Simulation summary

According to r2SCAN meta-GGA, Mo2Hg2O7 (1 0 -4) in P2/c has an IP of 7.1 eV.
According to a search for surface states (r²SCAN), Al4CdSb4S in I-4 (remark: may differ on a face or cut of like energy) has a computed total in-gap energy width of surface states of 0.42 eV, a computed extension of filled surface states into the gap from the valence band edge of 0.03 eV and a computed intrusion of empty surface bands into the bulk gap of 0.40 eV.
At the r2SCAN meta-GGA level, Ni3Ag3TeO8 in C2/m shows a computed Eg of 0.0 eV.
At the r²SCAN, from the Fermi surface level, InNiHo2 in P4/mmm shows an average plasma frequency ωp of 4.94 eV.
According to r²SCAN+rVV10, Al2CoO4 in Fd-3m has a bulk modulus of 216 GPa.
At the r2SCAN meta-GGA level, the (111) surface of ScZr2Sb in P42/mmc shows a WF of 3.4 eV.
According to r²SCAN, against HSE06's band edges, the Na_Cd defect in SnCd2SiP4 in I-4 has a min(ET − EV, EC − ET) for the deepest defect level of 0.20 eV, an acceptor level above the VBM of 0.20 eV, a classical capture barrier height in the configuration coordinate diagram of 1.52 eV and an acceptor-related emission peak energy of 1.43 eV.
At the r²SCAN+rVV10 level, rucklidgeite (Bi2PbTe4) shows a bulk modulus of 33 GPa. In experiments on it, the bulk modulus is 41.5 GPa (powder, synchrotron X-ray diffraction in a diamond anvil cell).
At the r2SCAN meta-GGA level, KHS2O7 in P2_1/c shows a magnetization M of 0.0 μB/atom.
At the DD-r²SCANH with spin-orbit coupling level, BiBO3 in P2_1/c shows a computed Eg of 4.8 eV.
According to r2SCAN meta-GGA, Ti2MgCaO6 in R3 has a calculated density of 3.84 g cm⁻³, a formation energy with respect to competing phases of 33 meV/atom and a cohesive energy of the solid of 6.33 eV atom⁻¹.
At the r2SCAN meta-GGA level, Zn3Ni4Li in Pmmm shows a modulus of rigidity (G) of 52 GPa and a Young's modulus E of 139 GPa.